Calculated properties

Task: estimate the r2SCAN+D3(BJ) result for Cs2S3 (Cmc21).
Answer: calculated band gap 1.67 eV

Experimentally, BN (phase not stated) has a band gap of 5.9 eV (298 K).
Q: What does HSE06@PBE give for wurtzite BN?
A: The calculated band gap is 6.58 eV.

Task: estimate the HSE06@PBE result for Zn2HfSnO6 (R3) (-1% uniaxial strain along [0001]).
Answer: calculated band gap 4.30 eV

Task: estimate the HSE06@PBE result for rhombohedral Ag2 Cl6 Re1 (R-3, no. 148) (-2.4% (0001) biaxial strain, out-of-plane dimension fixed).
Answer: calculated band gap 2.19 eV

Task: estimate the HSE06 result for trigonal Cd4 S1 Se2 Te1 (P3m1, no. 156) (+1% biaxial strain parallel to (0001)).
Answer: calculated band gap 0.73 eV

When unstrained LaNiBN (P4/nmm) is measured, the band gap is 0 eV (a metal, no gap).
Q: What does r²SCAN give for LaNiBN (P4/nmm) (+0.8% biaxial strain in the (110) plane)?
A: The calculated band gap is 0.00 eV.

Q: What does PBE give for trigonal Ag1 I2 Rb1 (P-3m1, no. 164)?
A: The calculated band gap is 2.15 eV.

Task: estimate the PBE result for trigonal C3 Ta2 V1 (P-3m1, no. 164) (uniaxial [0001] strain of -1.6%).
Answer: calculated band gap 0.00 eV

Q: What does rev-vdW-DF2 give for trigonal Al1 B1 N1 Sb1 (P3m1, no. 156) (with the lattice vectors of AlBNAs)?
A: The calculated band gap is 0.00 eV.

Task: estimate the rev-vdW-DF2 result for WTi3SSe7 (P3m1).
Answer: calculated band gap 0.00 eV

Task: estimate the LDA result for monoclinic Co1 Pt3 Si4 (P2_1/m, no. 11) (+3% biaxial strain parallel to (010)).
Answer: calculated band gap 0.00 eV

Q: What does PW91 give for cubic Ag1 Au1 Mg1 Sn1 (F-43m, no. 216) (with the lattice vectors of LiMgAuSn)?
A: The calculated band gap is 0.00 eV.

Measurements on CdZn4S5 (alloy, F-43m) find a band gap of 3.25 eV (film, 190 nm, optical absorption).
Q: What does HSE06 give for CdZn4S5 (R3m)?
A: The calculated band gap is 2.81 eV.

Q: What does r²SCAN give for trigonal Cu2 N2 Th1 (P-3, no. 147) (under an applied pressure of 6 GPa)?
A: The calculated band gap is 1.23 eV.

Task: estimate the GLLB-SC result for monoclinic ordered Sn0.75Ge0.25O (Cm, no. 8).
Answer: calculated band gap 2.62 eV

In the lab, HfSiO4 (amorphous) at ambient pressure shows a band gap of 6.0 eV.
Q: What does GLLB-SC give for HfSiO4 (Cmmm) (at 5 GPa)?
A: The calculated band gap is 4.57 eV.

Task: estimate the revPBE result for orthorhombic ordered Ge0.25Si0.75O2 (Pmm2, no. 25).
Answer: calculated band gap 3.82 eV

Q: What does PBEsol give for orthorhombic S5 Ta2 (Pmmn, no. 59)?
A: The calculated band gap is 0.66 eV.

Task: estimate the GFN1-xTB (tight binding) result for GeSi4C5 (R3m) (on the lattice of SnSi4C5).
Answer: calculated band gap 2.13 eV

Experiment gives Cd1 Cl2 (phase not stated) a band gap of 6.7 eV (35 K, approximate, onset of interband transition above exciton peak, reflectance).
Task: estimate the PBE+D3(BJ) result for tetragonal Cd1 Cl2 (P-4m2, no. 115).
Answer: calculated band gap 2.95 eV

Q: What does r2SCAN+rVV10 give for Ge2OF2 (C2/m)?
A: The calculated band gap is 3.42 eV.

As measured, WS2 (2H, P63/mmc) at ambient pressure has a band gap of 1.35 eV (single crystal, 300 K, indirect, optical absorption).
Task: estimate the rev-vdW-DF2 result for 1T-WS2 (under an applied pressure of 0.5 GPa).
Answer: calculated band gap 0.00 eV

Q: What does r2SCAN+D3(BJ) give for monoclinic H2 O4 Si1 Zn1 (Pm, no. 6) (with the lattice vectors of H2CdSiO4)?
A: The calculated band gap is 3.10 eV.

Task: estimate the LDA result for tetragonal ordered Sn0.5Ge0.5O (P4/nmm, no. 129).
Answer: calculated band gap 0.53 eV

Task: estimate the HSE06@PBE result for orthorhombic Ge3 N8 Si2 Sn1 (Imm2, no. 44) (+2% biaxial strain parallel to (001)).
Answer: calculated band gap 3.19 eV

Q: What does PBE0@PBE give for trigonal Al4 As6 Ga1 In1 (P3m1, no. 156) (with the lattice vectors of InGaAl4P6)?
A: The calculated band gap is 1.98 eV.

In the lab, Cu1 Ga1 S1 Se1 (I-42d) shows an optical gap of 1.92 eV (temperature not clearly stated, probably 77 K, absorption).
Task: estimate the B3LYP result for monoclinic Cu1 Ga1 S1 Se1 (Cc, no. 9).
Answer: calculated band gap 1.76 eV

Task: estimate the LDA result for monoclinic Al1 As6 Ga1 In4 (Cm, no. 8) (under an applied pressure of 4 GPa).
Answer: calculated band gap 0.31 eV

Q: What does LDA give for tetragonal Co4 F3 Li3 O4 (I4/mmm, no. 139)?
A: The calculated band gap is 0.00 eV.

Task: estimate the PBEsol result for orthorhombic Al2 Cu1 Ti1 (Imm2, no. 44) (uniaxial [010] strain of +4.5%).
Answer: calculated band gap 0.00 eV

Q: What does LDA give for rhombohedral Al2 As5 P2 Sb5 (R3m, no. 160)?
A: The calculated band gap is 0.00 eV.

Task: estimate the RPBE result for rhombohedral BiAlO3 (R3c, no. 161) (at 2.5 GPa, starting from the R3c structure).
Answer: calculated band gap 2.87 eV